First-principles data

When NbTi3O8 (No. 10) (-1% biaxial strain in the (010) plane) is calculated with DFT (PBEsol), the computed band gap is 0.00 eV. We ran r2SCAN meta-GGA on MoB2 (P63/mmc) and found that its ρ_calc is 7.117 g/cm³, its mean nearest-neighbour distance is 1.936 angstrom, its lattice parameter a is 3.015 angstrom, its lattice parameter c is 13.94 angstrom and its average of the 10 shortest interatomic distances from the Mo site is 2.340 angstrom. In the lab, MoB2 (hexagonal, P6/mmm) shows a density of 7.8 g/cm³. We ran r2SCAN meta-GGA on BaAlSi (No. 187) (-0.5% biaxial strain in the (0001) plane) (remark: without LO-TO splitting) and found that its ω_max(Γ) is 426 1/cm. When Nb5Ti3N8 (No. 10) is calculated with optB88-vdW (remark: doubtful: the average over energy may be far from the value at the Fermi level itself, and can even change the other way), the density of states within about 0.4 eV of the Fermi energy is 0.447 states/eV per atom. When Fe2PtNi (No. 65) (+1.5% biaxial strain in the (010) plane) is calculated with EAM (force field), the strain energy is 1.507 meV per atom and the average of the two in-plane principal stresses (tension taken as positive) is 1.130 GPa. When MgHg3O4 (No. 6) is calculated with r2SCAN meta-GGA, the ρ_calc is 8.896 g/cm³, the mean nearest-neighbour distance is 2.109 angstrom, the lattice parameter a is 5.871 angstrom, the cell parameter along the b axis is 3.479 angstrom, the lattice parameter c is 6.306 angstrom and the lattice angle β of the conventional cell is 90.16 °. When CrMn2AlN (No. 123) is calculated with DFT (PBE) (remark: doubtful), the ΔEf is -0.37 eV/atom. When PdNi3GeSi3 (No. 6) is calculated with DFT (PBE), the ΔEf is -0.44 eV/atom. When ScRh6AsP3 (No. 174) is calculated with MACE-MPA-0 (machine-learned potential), the elastic stiffness coefficient c44 is 19.86 GPa. When LaScAl2O6 (P4/mmm) is calculated with DFT (PBE) (remark: doubtful), the directionally averaged hole effective mass (harmonic mean) is 0.844 m0. When Hg2SO4 (No. 13) (-1% biaxial strain in the (001) plane) is calculated with rev-vdW-DF2, the CBM effective mass is 0.38 m0. We ran DFT (PBE) on tetragonal PbTiO3 (remark: doubtful: it includes the strain energy of another functional's geometry) and found that its ΔEf is -2.30 eV/atom. In the lab, PbTiO3 (P4mm) shows a formation enthalpy of -1195 kJ/mol (298 K). We ran PBEsol+D3(BJ) on rock-salt AgF and found that its average vF is 2.193 10⁵ m/s. When SrPbNd4O8 (No. 38) (+3% biaxial strain in the (010) plane) is calculated with r2SCAN+rVV10, the magnetization M is 0.86 μB/atom. We ran r2SCAN+rVV10 on AgCuAl2 (No. 187) (+2% biaxial strain in the (10-10) plane) and found that its density of states within about 0.2 eV of the Fermi energy is 0.227 states/eV per atom, its strain energy is 7.986 meV per atom and its average of the two in-plane principal stresses (tension taken as positive) is 4.180 GPa. When TaNbC (No. 10) is calculated with DFT (PBE), the density of states within about 0.2 eV of the Fermi energy is 0.301 states/eV per atom. When La2FeAlO6 (No. 123) (at 20 GPa) is calculated with r2SCAN meta-GGA, the density of states within about 0.2 eV of the Fermi energy is 0.220 states/eV per atom and the electron spin polarization in an energy window around EF is -55.48 %. We ran DFT (PBE) on Mg2CdZn5Se8 (No. 160) (-3% biaxial strain in the (0001) plane) and found that its strain component in the direction normal to (0001) is 2.038 %. When InSe (No. 225) (on the lattice of InTe) is calculated with DFT (PBE), the density of states within about 0.2 eV of the Fermi energy is 0.651 states/eV per atom, the average vF is 6.506 10⁵ m/s, the ħω_p (directional average) is 5.279 eV and the orientationally averaged ρλ figure of merit is 12.67 10⁻¹⁶ Ω m². We ran r2SCAN meta-GGA on wurtzite GaAs and found that its average volume per atom is 22.9 Å³ per atom. In experiments on GaAs (F-43m), the volume is 22.59 Å³/atom (diffraction). When trigonal YOF (started as R-3m) is calculated with SevenNet-l3i5 (machine-learned potential), the relative energy E_rel (reference: P4/nmm structure) is -8.95 meV per atom. When a sheet of CrI2 is calculated with DFT (PBE), the CBM depth below vacuum is 4.32 eV. When FeB4 (No. 58) is calculated with WC, the average volume per atom is 7.1 Å³ per atom. As measured, it has a volume of 7.28 Å³/atom (diffraction). We ran DFT (PBE) on Co2C (No. 58) and found that its largest C–ligand distance in the first coordination shell is 1.899 angstrom.